{"formula": "AsSe₂", "sg": "C2/m, no. 12", "case": "sheet, thickness of 2 layers", "xc": "r²SCAN+rVV10", "cleavage energy [J/m^2]": 0.34}
{"formula": "W₂Cr₂CN₃", "sg": "P6̄m2, no. 187", "case": "C-site B (BC), substituted fraction x = 1/4", "xc": "DFT-HSE06", "substitution energy [eV]": -0.66}
{"formula": "(112̄0)-oriented MgHg₂ZnS₄ surface", "sg": "R3m, no. 160", "case": "4.0 Å thick film", "xc": "DFT-r2SCAN", "ionization potential [eV]": 6.14}
{"formula": "potassium manganese trichloride", "sg": "I4/mcm, no. 140", "expt.": "KMnCl3 (α, Pnma): ordered moment = 4.6 μB (for Mn)", "xc": "DFT-r2SCAN", "maximum site-projected spin moment [μ_B]": 4.441}
{"formula": "IrAsTe", "sg": "P2₁/c, no. 14", "xc": "TM", "remark": "doubtful: it includes the strain energy of another functional's geometry", "formation energy per atom [eV/atom]": -0.42}
{"formula": "(110)-oriented Ni₃Fe surface", "sg": "P4/mmm, no. 123", "case": "7.0 Å thick film", "xc": "DFT-HSE06", "remark": "doubtful: it includes the strain energy of another functional's geometry", "surface energy per unit area [J/m^2]": 1.68}
{"formula": "(100)-oriented Sc₄FeCo₃ surface", "sg": "I4/mmm, no. 139", "case": "4.3 Å thick film", "xc": "PBEsol+SOC", "vacuum work function [eV]": 3.25}
{"formula": "LiBa₂ReN₄", "sg": "P2₁/m, no. 11", "case": "Re-site W (WRe), 12.5% W doping", "xc": "DFT-HSE06", "lattice constant a [Å]": 6.530, "unit-cell edge length b [Å]": 5.995, "c-axis lattice parameter [Å]": 7.525, "average bond length at the dopant site (4 nearest neighbors) [Å]": 1.863, "volumetric strain based on volume per atom [%]": 0.430}
{"formula": "Sr9Sn3O2", "sg": "P-3m1", "xc": "DFT-PBEsol", "elastic modulus C33 [GPa]": 83.00, "elastic modulus C44 [GPa]": 28.62, "Poisson's ratio (Voigt–Reuss–Hill average)": 0.183}
{"formula": "ScFeCo₂Sb₂", "sg": "Pmn2₁, no. 31", "xc": "DFT-r2SCAN", "volume per atom [Å^3/atom]": 17.3}
{"formula": "Nb₅Se₄", "sg": "I4/m, no. 87", "case": "Nb-site Ga (GaNb) (7-fold site), substituted fraction x = 1/15", "xc": "PET-OMat-S (machine-learned potential)", "substitution energy [eV]": 1.38}
{"formula": "AuInTe2", "sg": "I-42m", "xc": "DFT-HSE06", "calculated band gap [eV]": 1.82}
{"formula": "SnGeSi₆", "sg": "P3m1, no. 156", "case": "Ge-site Ga (GaGe), substituted fraction x = 1/4", "xc": "DFT-r2SCAN", "lattice constant a [Å]": 3.933, "c-axis lattice parameter [Å]": 13.16, "average bond length at the dopant site (4 nearest neighbors) [Å]": 2.398, "volumetric strain based on volume per atom [%]": -0.135}
{"formula": "PtPd2Au", "sg": "R-3m", "case": "(11-20) surface, 11.1 Å film", "xc": "MS-PBEl", "density of states N(E) averaged over approximately E_F ± 0.2 eV [states/eV per atom]": 1.441}
{"formula": "VGeO4", "sg": "I41md", "case": "(110) surface, 6.6 Å film", "xc": "WC", "magnetic moment per atom [μB per atom]": 0.17}
{"formula": "Hf₂TaS₄Se₂", "sg": "C2/m, no. 12", "case": "sheet, thickness of 3 layers", "xc": "vdW-DF-cx", "vacuum work function [eV]": 5.28}
{"formula": "Hf₄NbC₅", "sg": "C2/m, no. 12", "case": "neutral C vacancy (VC) (site 1 of 3), vs. pure elements, 30 atoms/cell", "xc": "TM", "remark": "doubtful: it includes the strain energy of another functional's geometry", "defect formation enthalpy ΔH_f [eV]": 1.42}
{"formula": "(010)-oriented SnSi₃CGe₃ surface", "sg": "Amm2, no. 38", "case": "8.2 Å thick film", "xc": "DFT-HSE06", "remark": "doubtful: it includes the strain energy of another functional's geometry", "surface energy per unit area [J/m^2]": 0.41}
{"formula": "Y₃InO", "sg": "P6₃/mmc, no. 194", "case": "O-site S (SO), substituted fraction x = 1/6", "xc": "OFR2", "remark": "doubtful: it includes the strain energy of another functional's geometry", "substitution energy [eV]": 2.95}
{"formula": "cubic caesium potassium antimonide", "case": "Cs-site Ra (RaCs), substituted fraction x = 1/8", "xc": "DFT-r2SCAN", "lattice constant a [Å]": 8.643, "average bond length at the dopant site (8 nearest neighbors) [Å]": 3.845, "volumetric strain based on volume per atom [%]": -0.096}
{"formula": "PdGeS₂Se", "sg": "C2/m, no. 12", "case": "S-site P (PS) (2-fold site), substituted fraction x = 1/12", "xc": "DFT-PBEsol", "remark": "doubtful", "calculated widest band gap in the vicinity of the Fermi level [eV]": 0.423}
{"formula": "Ba2CdTeO6", "sg": "Fm-3m", "case": "neutral O vacancy, 30-atom cell", "expt.": "undoped Ba2CdTeO6 (I4/m): band gap = 3.3 eV (powder, diffuse reflectance)", "xc": "PBE0", "remark": "doubtful", "calculated widest band gap in the vicinity of the Fermi level [eV]": 1.214}
{"formula": "post-perovskite MgGeO3", "sg": "Cmcm", "case": "Ru substituting for Ge, 1 in 6", "xc": "DFT-PBEsol", "remark": "doubtful: differences from other cells or methods may come from unequal k-meshes, smearings or other settings", "maximum site-projected spin moment [μ_B]": 1.138}
{"formula": "BaAg₂SiSTe₃", "sg": "P1, no. 1", "case": "S-site O (OS), substituted fraction x = 1/4", "xc": "PBEsol+D3(BJ)", "calculated widest band gap in the vicinity of the Fermi level [eV]": 0.716, "calculated E_LUMO − E_HOMO [eV]": 0.716}
{"formula": "V₄CP₂N", "sg": "P3̄m1, no. 164", "xc": "optB88-vdW", "density of states N(E) averaged over approximately E_F ± 0.4 eV [states/eV per atom]": 0.648}
{"formula": "CdZnO2", "sg": "Cmc21", "case": "(010) surface, 6.3 Å film", "xc": "DFT-PBEsol", "surface energy per unit area [J/m^2]": 1.09}
{"formula": "Sr₃CaAg₄", "sg": "P4/mmm, no. 123", "case": "neutral Sr vacancy (VSr) (site 1 of 3), vs. pure elements, 32 atoms/cell", "xc": "DFT-r2SCAN", "defect formation enthalpy ΔH_f [eV]": 1.36}
{"formula": "Ba₂AgZn₃Sb₄", "sg": "C222, no. 21", "xc": "DFT-r2SCAN", "density of states N(E) averaged over approximately E_F ± 0.4 eV [states/eV per atom]": 0.237}
{"formula": "Zn4Al", "sg": "C2/m", "xc": "r²SCAN-L", "calculated band gap [eV]": 0.00}
{"formula": "9R-barium ruthenium trioxide", "case": "Ba-site Bi (BiBa) (site 2 of 2), substituted fraction x = 1/6", "xc": "vdW-DF2", "density of states N(E) averaged over approximately E_F ± 0.4 eV [states/eV per atom]": 0.562}
{"formula": "BaCa₃Ru₄O₁₂", "sg": "Pm, no. 6", "xc": "SevenNet-0 (machine-learned potential)", "bulk modulus B_0 [GPa]": 155}
{"formula": "Rh₂PdSb", "sg": "I4/mmm, no. 139", "xc": "DFT-HSE06", "density of states N(E) averaged over approximately E_F ± 0.4 eV [states/eV per atom]": 0.657}